DFT results

Task: estimate the rVV10 result for WMoTe3S in P3m1.
Answer: calculated density 7.904 g cm⁻³, mean distance to the closest neighbouring atom 2.664 angstrom, lattice parameter along the a axis 3.492 angstrom, unit cell dimension c 13.82 angstrom, average nearest-neighbor distance around Te (CN = 3) 2.754 angstrom and average nearest-neighbor distance around S (CN = 3) 2.490 angstrom

Task: estimate the PBEsol result for InAlO3 in R3c.
Answer: calculated density 6.171 g cm⁻³, mean distance to the closest neighbouring atom 1.935 angstrom, lattice parameter along the a axis 5.151 angstrom, unit cell dimension c 13.34 angstrom and average nearest-neighbor distance around Al (CN = 6) 1.939 angstrom

Task: estimate the PBE result for LaYO2H2 in P4/nmm.
Answer: calculated density 5.151 g cm⁻³, mean distance to the closest neighbouring atom 2.333 angstrom, lattice parameter along the a axis 7.807 angstrom, unit cell dimension c 5.540 angstrom, average nearest-neighbor distance around La (CN = 8) 2.436 angstrom and average nearest-neighbor distance around Y (CN = 8) 2.367 angstrom

Task: estimate the PBEsol result for In2AlGaO6 in Cm.
Answer: calculated density 6.175 g cm⁻³, mean distance to the closest neighbouring atom 1.927 angstrom, b 3.168 angstrom, unit cell dimension c 5.978 angstrom, angle β between the conventional lattice vectors a and c 96.86 degrees and average nearest-neighbor distance around Ga (CN = 4) 1.881 angstrom

Task: estimate the LDA result for Mg2SiGeO6 in R3.
Answer: calculated density 4.501 g cm⁻³, mean distance to the closest neighbouring atom 1.840 angstrom, lattice parameter along the a axis 4.821 angstrom, unit cell dimension c 13.49 angstrom, average nearest-neighbor distance around Si (CN = 6) 1.800 angstrom and average nearest-neighbor distance around Ge (CN = 6) 1.894 angstrom

Q: What does PBE give for K2ReI3Cl3 in Fmm2?
A: The calculated density is 3.869 g cm⁻³, the mean distance to the closest neighbouring atom is 2.804 angstrom, the lattice parameter along the a axis is 10.36 angstrom, the b is 11.22 angstrom, the unit cell dimension c is 11.10 angstrom and the average nearest-neighbor distance for iodine atoms is 2.753 angstrom.

Q: What does r2SCAN give for SnGeSi2O8 in P3?
A: The calculated density is 2.864 g cm⁻³, the mean distance to the closest neighbouring atom is 1.676 angstrom, the lattice parameter along the a axis is 5.228 angstrom, the unit cell dimension c is 9.196 angstrom, the average nearest-neighbor distance around Ge (CN = 4) is 1.738 angstrom and the average nearest-neighbor distance around Sn (CN = 4) is 1.933 angstrom.

Task: estimate the r2SCAN result for Na4Mg4SbP3 in Cm.
Answer: calculated density 2.102 g cm⁻³, mean distance to the closest neighbouring atom 2.682 angstrom, lattice parameter along the a axis 20.39 angstrom, b 4.407 angstrom, unit cell dimension c 7.634 angstrom and angle β between the conventional lattice vectors a and c 111.6 degrees

Task: estimate the PBE result for ordered Al0.75In1.25O3 in P1.
Answer: calculated density 6.454 g cm⁻³, mean distance to the closest neighbouring atom 1.978 angstrom, lattice parameter along the a axis 5.225 angstrom, b 5.386 angstrom, unit cell dimension c 7.747 angstrom and average nearest-neighbor distance around In (CN = 6) 2.243 angstrom

Task: estimate the PBE+D3(BJ) result for Mg2CdHgI8 in Pm.
Answer: calculated density 4.788 g cm⁻³, mean distance to the closest neighbouring atom 2.768 angstrom, lattice parameter along the a axis 8.662 angstrom, b 4.346 angstrom, unit cell dimension c 13.40 angstrom and angle β between the conventional lattice vectors a and c 108.8 degrees

Q: What does PBE give for SnSiGeO6 in P1?
A: The calculated density is 3.823 g cm⁻³, the mean distance to the closest neighbouring atom is 1.715 angstrom, the lattice parameter along the a axis is 4.997 angstrom, the b is 5.280 angstrom, the unit cell dimension c is 5.847 angstrom and the average nearest-neighbor distance around Si (CN = 4) is 1.642 angstrom.

Task: estimate the PBEsol result for In4Bi3P in I4mm.
Answer: calculated density 8.395 g cm⁻³, mean distance to the closest neighbouring atom 2.865 angstrom, lattice parameter along the a axis 6.751 angstrom, unit cell dimension c 9.698 angstrom, average nearest-neighbor distance around Bi (CN = 4) 3.074 angstrom and average nearest-neighbor distance around P (CN = 4) 2.740 angstrom

Task: estimate the r2SCAN result for GeCSi6 in Cm.
Answer: calculated density 2.977 g cm⁻³, mean distance to the closest neighbouring atom 2.149 angstrom, lattice parameter along the a axis 12.22 angstrom, b 3.659 angstrom, unit cell dimension c 6.418 angstrom and angle β between the conventional lattice vectors a and c 100.1 degrees

Task: estimate the PBEsol result for Mg2ZnCd2O5 in Cm.
Answer: calculated density 5.182 g cm⁻³, mean distance to the closest neighbouring atom 2.013 angstrom, lattice parameter along the a axis 11.23 angstrom, b 3.344 angstrom, unit cell dimension c 8.265 angstrom and angle β between the conventional lattice vectors a and c 120.1 degrees

Q: What does PBEsol give for HfZrTi3N5 in Imm2?
A: The calculated density is 7.786 g cm⁻³, the mean distance to the closest neighbouring atom is 2.150 angstrom, the lattice parameter along the a axis is 3.074 angstrom, the b is 4.357 angstrom, the unit cell dimension c is 15.39 angstrom and the average nearest-neighbor distance around Zr (CN = 6) is 2.208 angstrom.

Q: What does PBE give for Al4AsPBi2 in Pm?
A: The calculated density is 4.811 g cm⁻³, the mean distance to the closest neighbouring atom is 2.516 angstrom, the average nearest-neighbor distance around As (CN = 4) is 2.553 angstrom and the average nearest-neighbor distance around P (CN = 4) is 2.488 angstrom.

Q: What does PBE give for ordered Zn0.5Cd0.5O in P-4m2?
A: The calculated density is 6.011 g cm⁻³, the mean distance to the closest neighbouring atom is 2.066 angstrom, the average nearest-neighbor distance around Cd (CN = 4) is 2.217 angstrom and the average nearest-neighbor distance around Zn (CN = 4) is 2.015 angstrom.

Task: estimate the PBE result for SiGeC2O8 in P1.
Answer: calculated density 2.777 g cm⁻³, mean distance to the closest neighbouring atom 1.477 angstrom, lattice parameter along the a axis 4.350 angstrom, b 6.291 angstrom and unit cell dimension c 6.298 angstrom

Q: What does PBEsol give for In2Al2Se5S in C2?
A: The calculated density is 5.309 g cm⁻³, the mean distance to the closest neighbouring atom is 2.538 angstrom, the lattice parameter along the a axis is 11.45 angstrom, the b is 6.596 angstrom, the unit cell dimension c is 6.992 angstrom and the angle β between the conventional lattice vectors a and c is 122.7 degrees.

Q: What does PBE give for CsKAgGaF6 in F-43m?
A: The calculated density is 4.469 g cm⁻³, the mean distance to the closest neighbouring atom is 2.233 angstrom, the lattice parameter along the a axis is 8.832 angstrom, the average nearest-neighbor distance around Cs (CN = 12) is 3.134 angstrom and the average nearest-neighbor distance around K (CN = 12) is 3.134 angstrom.

Task: estimate the PBEsol result for CaAu2O4 in I41/a.
Answer: calculated density 9.210 g cm⁻³, mean distance to the closest neighbouring atom 2.064 angstrom, lattice parameter along the a axis 5.983 angstrom, unit cell dimension c 10.04 angstrom and average nearest-neighbor distance around Ca (CN = 8) 2.488 angstrom
Experimentally, CaAu2O4 (I41/a) has a = 5.987, c = 10.043 Å (single crystal, single-crystal structure refinement).

Q: What does PBE give for InGa2Al2SbAs4 in Cm?
A: The calculated density is 4.659 g cm⁻³, the mean distance to the closest neighbouring atom is 2.521 angstrom, the lattice parameter along the a axis is 13.90 angstrom, the b is 4.195 angstrom, the unit cell dimension c is 10.26 angstrom and the angle β between the conventional lattice vectors a and c is 119.6 degrees.

Q: What does PBEsol give for MoWCSi in P31m?
A: The calculated density is 10.75 g cm⁻³, the mean distance to the closest neighbouring atom is 2.280 angstrom, the lattice parameter along the a axis is 5.128 angstrom, the unit cell dimension c is 6.511 angstrom, the average nearest-neighbor distance around Mo (CN = 3) is 2.208 angstrom and the average nearest-neighbor distance around W (CN = 3) is 2.196 angstrom.

Task: estimate the PBEsol result for SbSeI in Pnma.
Answer: calculated density 5.442 g cm⁻³, mean distance to the closest neighbouring atom 2.817 angstrom, lattice parameter along the a axis 10.29 angstrom, b 4.107 angstrom, unit cell dimension c 9.464 angstrom and average nearest-neighbor distance around Se (CN = 3) 2.747 angstrom
In experiments on SbSeI (Pnma), the density is 5.8 g/cm³ (single crystal) and a = 8.708, b = 4.131, c = 10.422 Å (on the paper's own axes).